Simulation summary

Compound  Symmetry  Case  Functional  Remark  Result  observed
CsYTi$_2$O$_6$  P4/mmm  -  DFT-PBE  -  volumetric mass density 5.503 g/cm^3; average nearest-neighbor distance ⟨d$_{NN}$⟩ 2.119 angstrom; lattice parameter along the a axis 3.997 angstrom; unit-cell edge length c 7.812 angstrom; average distance from the Y site to its 12 nearest neighbors 2.662 angstrom  -
hcp Ni  P63/mmc  -  DFT-PBE  doubtful: it includes the strain energy of another functional's geometry  total energy with respect to the body-centered cubic phase -73.65 meV/atom  -
GaAl$_3$N$_4$  Pm  +2% biaxial strain in the (010) plane, other dimensions held  DFT-r2SCAN  without LO-TO splitting  maximum zone-center phonon frequency (no LO-TO splitting) 717 1/cm  -
Hg2GeSe4  I-4  -  CHGNet 0.3.0+D3(BJ) (machine-learned potential)  -  volume 26.4 Å³/atom  volume = 25.87 Å³/atom (150 K, diffraction)
NiO  P4/nmm  on the lattice of SnO  rev-vdW-DF2  -  near-Fermi-level density of states (DOS, window half-width ≈ 0.4 eV) 0.909 states/eV per atom; spin polarization P close to the Fermi level -43.06 %; maximum local spin moment 0.880 μ_B  unstrained NiO (Fm-3m): ordered moment = 1.77 μB (for Ni)
Pb2SSe  Amm2  -  DFT (LDA)  -  calculated direct band gap 0.799 eV  PbS0.5Se0.5 (alloy, Fm-3m): band gap = 0.33 eV (300 K)
Sn$_6$S$_3$Se$_2$Te  P4/mmm  -  DFT-PBE  -  ΔE$_f$ -0.35 eV atom⁻¹  -
WMoO6  -  sheet, +1.5% biaxial strain in its plane  HSE06@PBE  -  calculated direct band gap 4.349 eV  -
TaV4N5  P-6m2  -  DFT-PBEsol  -  volume 8.9 Å³/atom  -
KCuVN$_2$  P$\bar{4}$m2  -1% biaxial strain in the (001) plane  DFT-r2SCAN  doubtful  spin polarization P close to the Fermi level 91.26 %; maximum local spin moment 1.103 μ_B  -
WSTe  P3m1  -  r²SCAN+rVV10  -  near-Fermi-level density of states (DOS, window half-width ≈ 0.4 eV) 0.383 states/eV per atom  -
PtNiSi  F-43m  -  MACE-MPA-0 (machine-learned potential)  doubtful: the cell is unstable against strain in DFT  c$_{11}$ 135.6 GPa; c$_{12}$ 159.6 GPa; c$_{44}$ -65.74 GPa  -